DFT results

Crystal, Symmetry, System, Method, Remark, Result, lab value
monoclinic S₅Se₃Sn₄, No. 8, -, PET-OMat-S (machine-learned potential), -, formation energy -0.36 eV per atom, -
rhombohedral AlGe₂V, No. 160, -, LDA, -, volume 17.4 Å³ per atom, -
CdSnO2, P4/nmm, -, rev-vdW-DF2, -, density 5.424 g/cm³; mean distance to the nearest neighbour 2.255 Å; lattice constant a 4.140 Å; lattice constant c 9.401 Å; mean distance from the Cd site to its 4 nearest neighbours 2.201 Å, -
trigonal SSe₃Sn₂, No. 164, (0001) in-plane biaxial strain of -1.5%, PBE0@PBE, -, computed smallest direct gap 2.066 eV, -
cubic HfO₃Pb, No. 221, -, GGA-PBE, -, volume 14.4 Å³ per atom, HfO3Pb (Pbam): volume 13.97 Å³/atom (diffraction)
cubic GeTe, No. 225, -, PET-OMAD-S (machine-learned potential), -, shear modulus (Hill average) 31.52 GPa; Young's modulus (Hill average) 78.92 GPa; elastic constant C11 152.6 GPa; elastic constant C12 3.16 GPa; elastic constant C44 16.12 GPa, "GeTe (R3m): shear modulus 23.4 GPa (ultrasonic pulse-echo time of flight); GeTe (rhombohedral, R3m): Young's modulus 58.5 GPa (ceramic, 300 K, derived from ultrasonic sound velocities)"
Pt₂SSe₃, -, "nanosheet, isotropic in-plane strain of +4.8%", GGA-PBEsol, doubtful, electron affinity 4.82 eV, -
monoclinic B₂NP, No. 8, (001) in-plane biaxial strain of -1.5%, GFN1-xTB (tight binding), -, volume 8.7 Å³ per atom, -
tetragonal NbO₆Sr₂Zr, No. 123, -, LDA, -, density 5.710 g/cm³; mean distance to the nearest neighbour 2.171 Å; lattice constant a 5.721 Å; lattice constant c 4.045 Å; mean distance from the Nb site to its 6 nearest neighbours 1.997 Å, -
C1b MnNiSb, -, -, GGA-PBE, -, volume 17.2 Å³ per atom, volume 17.29 Å³/atom (diffraction)
monoclinic HfO₈Ti₃, No. 8, "+2.4% (010) biaxial strain, out-of-plane dimension fixed", GFN1-xTB (tight binding), doubtful, hole mass (harmonic mean over directions) 3.332 m_e, -
HfZrTi2O8, C222, -, GGA-PBEsol, doubtful, hole mass (harmonic mean over directions) 2.600 m_e, -
hexagonal AlSbZr₆, No. 187, 7.5 GPa, GGA-PBEsol, -, computed band gap 0.00 eV, -
monoclinic O₅TaV, No. 12, -, LAK, doubtful: it includes the strain energy of another functional's geometry, formation energy -2.77 eV per atom, -
hexagonal AlAs₃Lu₂, No. 187, -, PET-OMat-S (machine-learned potential), -, formation energy -0.86 eV per atom, -
rhombohedral SSeW, No. 160, -, PET-MAD-S 1.6+D3(BJ) (machine-learned potential), -, volume 19.1 Å³ per atom, -
monoclinic NiPdPt₂Si₄, No. 6, -, GGA-PBE, -, shortest distance from Si to its first shell of neighbours 2.365 Å; longest distance from Si to its first shell of neighbours 2.881 Å, -
orthorhombic TaTi, No. 65, "ε_[100] = -1.6%, uniaxial", GGA-PBEsol, -, "density of states at the Fermi level 1.683 states/eV per atom; mean Fermi velocity 3.760 10⁵ m/s; energy relative to the unstrained cell 1.047 meV/atom; uniaxial stress, positive in tension -1.411 GPa", -
monoclinic C₂Se₂Zn, No. 7, 8 GPa, LDA+U, -, computed band gap 0.00 eV, -
Ti4CN3, Cmmm, +3.6% uniaxial strain along [001], MACE-MPA-0 (machine-learned potential), -, "energy relative to the unstrained cell 16.88 meV/atom; uniaxial stress, positive in tension 15.26 GPa", -
orthorhombic CdMg₂SSe₂, No. 36, -, HSE06@PBE, -, computed smallest direct gap 3.044 eV, -
rhombohedral HfO₆SiZn₂, No. 146, -, GGA-PBE, -, electron effective mass 0.35 electron masses, -
CsCl-type CoTi, -, -, PW91, -, density of states within about 0.2 eV of the Fermi level 0.926 states/eV per atom; mean Fermi velocity 3.410 10⁵ m/s; spin polarisation near the Fermi level 39.82 %; largest spin moment on one atom 0.938 μB, -
hexagonal CuTe, No. 194, 2.5 GPa, optB88-vdW, -, density of states within about 0.4 eV of the Fermi level 0.374 states/eV per atom, -
hexagonal Co₁₂Lu₂P₇, No. 174, -, GGA-PBE, -, "computed gap between filled and empty bands at the mesh's k-points, which can be wider than the band gap (0 if under 0.1 eV) 0.00 eV", -
Bi₂SnTe₄, -, "nanosheet, at the lattice parameters of GeBi₂Te₄", HSE06@PBE, -, ionization energy 4.81 eV, -
orthorhombic AgCu₃In₂, No. 38, (001) in-plane biaxial strain of +2.4%, GGA-PBEsol, -, longest distance from Ag to its first shell of neighbours 3.325 Å; strain normal to the (001) plane -2.688 %, -
AsSbSc₂Se₃Te₃, -, nanosheet, GGA-PBEsol, doubtful, electron affinity 4.16 eV, -
Hf2TcFe3, P63/mmc, -, GGA-PBE, -, magnetic moment 0.00 μB per atom, -
anatase-type O₂Zr, No. 141, -, RPBE, doubtful: it includes the strain energy of another functional's geometry, energy relative to the fluorite structure -116.0 meV/atom, -
cubic ScTe, No. 225, -, GGA-PBEsol, -, density 5.887 g/cm³; mean distance to the nearest neighbour 2.898 Å; lattice constant a 5.796 Å; mean distance from the Te site to its 6 nearest neighbours 2.898 Å, "ScTe (hexagonal, P63/mmc): density 5.65 g/cm³ (298 K)"
cubic FeLaTe₃, No. 221, -, LDA, doubtful, formation energy -0.46 eV per atom, -